| crystal | symmetry | system | measured | functional | remark | calculated band-gap energy [eV] |
|---|---|---|---|---|---|---|
| tetragonal Mo5B2Si | #140 | ε_biax = -1.2% in the (001) plane | unstrained Mo5B2Si (I4/mcm): band gap = 0 eV (a metal, no gap) | r2SCAN meta-GGA | - | 0.00 |
| orthorhombic Ge2NI | #31 | - | - | rev-vdW-DF2 | - | 0.79 |
| monoclinic PtCoFe | #12 | ε_biax = +3% in the (100) plane | - | DFT (PBEsol) | - | 0.00 |
| rhombohedral GeCr2SiS6 | #146 | - | - | revPBE | not the ground state | 0.74 |